- cubic RbCdF3 [Pm-3m], +1.5% shear strain between [001] and [110]: DFT (PBEsol) (remark: doubtful) hole effective mass (harmonic mean over directions) 1.017 m₀
- KSrCO₃F [No. 187], under uniaxial strain of -0.75% in the [0001] direction: DFT (PBE) (remark: doubtful) hole effective mass (harmonic mean over directions) 1.926 m₀
- Ag₆GaAlF₁₂ [No. 166]: HSE06@PBE computed lowest direct bandgap 2.519 eV
- KLaZr2O6 [Pmma], +1.5% biaxial strain in the (001) plane: DFT (PBE) computed bandgap energy 3.31 eV
- W3MoS8 [P-6m2]: r2SCAN+rVV10 electron band mass 0.66 m₀
- Cu₄MnF₇ [No. 216]: PBE+U cell length a 9.117 Å
- SnReS₂Se₂ [No. 10]: rev-vdW-DF2 volumetric mass density 6.777 g/cc, ⟨dNN⟩ 2.478 Å, cell length a 5.677 Å, lattice parameter b 3.319 Å, c-axis length 6.885 Å, lattice angle β of the conventional cell 95.45 degrees
- Cs₂BaSnI₆ [No. 83], biaxially strained by +1% in the (001) plane: PET-MAD-S 1.6 (machine-learned potential) volume per atom 52.6 A^3/atom
- NiCo₂As₂Cl₂ [No. 8]: PET-OMat-S (machine-learned potential) wavenumber of the lowest-lying optical phonon at the Brillouin zone centre (negative if imaginary) 74.24 cm^-1
- ordered ZrS₁.₅Se₀.₅ [No. 156]: LDA (VWN) computed lowest direct bandgap 0.923 eV
- Ag₂CoSnS₄ [No. 121]: DFT (PBEsol) volumetric mass density 5.036 g/cc, ⟨dNN⟩ 2.315 Å, cell length a 5.443 Å, c-axis length 11.61 Å, ⟨dNN⟩ (Co site, 4-fold coordination) 2.215 Å
- ordered Al₀.₅In₀.₅ [No. 123], under uniaxial strain of +4.5% in the [001] direction: DFT-LDA wavenumber of the lowest-lying optical phonon at the Brillouin zone centre (negative if imaginary) 84.96 cm^-1
- RbCu₂CoO₃ [No. 62]: r2SCAN meta-GGA magnetic moment 0.57 μB per atom
- 4Hb-tantalum diselenide: DFT-LDA volume per atom 20.4 A^3/atom [experiment: volume = 21.67 Å³/atom (diffraction)]
- TaRuN₂ [No. 174]: MACE-MPA-0 (machine-learned potential) volume per atom 10.8 A^3/atom
- Pb2SbTaO6 [Pmm2]: vdW-DF-cx volume per atom 16.1 A^3/atom
- Hf3Ti3N4 [R32]: DFT (PBEsol) formation energy from the elements -1.60 eV atom⁻¹
- Mn3NiN [Pm-3m]: DFT (PBE) density of electronic states g(E) within roughly 0.2 eV on either side of the Fermi level 1.269 states/eV per atom
- zinc germanium nitride [No. 156], biaxially strained by +0.75% in the (0001) plane: HSE06 hybrid DFT computed bandgap energy 0.45 eV [experiment: unstrained ZnGeN2 (Pna21): band gap = 3.3 eV (approximate value)]
- rock-salt TiN [Fm-3m]: DFT (PBE) (remark: without LO-TO splitting) top zone-centre optical mode 504 cm^-1
- Ru5Cu2Al3 [P2/m]: PET-OMat-S (machine-learned potential) wavenumber of the lowest-lying optical phonon at the Brillouin zone centre (negative if imaginary) 89.80 cm^-1
- YScBN₃ [No. 107]: DFT-LDA formation energy from the elements -1.07 eV atom⁻¹
- ordered RuGe₀.₅Si₀.₅ [No. 4], biaxially strained by +1.5% in the (001) plane: PET-OMat-S (machine-learned potential) strain-induced change in total energy 4.036 meV/atom, avg. in-plane stress (+ = tension) 3.102 GPa
- Hf2ZrTiO8 [Pmm2]: r2SCAN meta-GGA maximum first-shell bond length around titanium 1.964 Å
- Ti₆AlSiC₄ [No. 187], (0001)-plane biaxial strain: +3%, cell clamped out of plane: DFT (PBEsol) computed bandgap energy 0.00 eV
- MnFe₃Ni₃Co [No. 25]: revPBE magnetic moment 1.75 μB per atom
- tetragonal K2SnCl6 [P4/mnc], +3% uniaxial strain along [001]: rSCAN electron band mass 0.68 m₀
- CuPt-ordered Ga₀.₅Al₀.₅As: PBE0@PBE (remark: doubtful: differences from other cells or methods may come from unequal k-meshes, smearings or other settings) computed lowest direct bandgap 2.006 eV
- Ho₂Co₂Hg [No. 127]: DFT (PBE) cell length a 7.086 Å, c-axis length 3.878 Å
- Cu3Au-type ZrIr₃: DFT (PBE) density of electronic states g(E) within roughly 0.2 eV on either side of the Fermi level 0.710 states/eV per atom, average electron speed at the Fermi level 4.989 10⁵ m/s
- RuRhNi [No. 107]: DFT (PBEsol) ρλ perpendicular to the c-axis 4.488 10⁻¹⁶ Ω m², ρ × λ parallel to the c axis 6.307 10⁻¹⁶ Ω m²
- Li2PbPBi [P4mm]: DFT (PBEsol) formation energy from the elements -0.16 eV atom⁻¹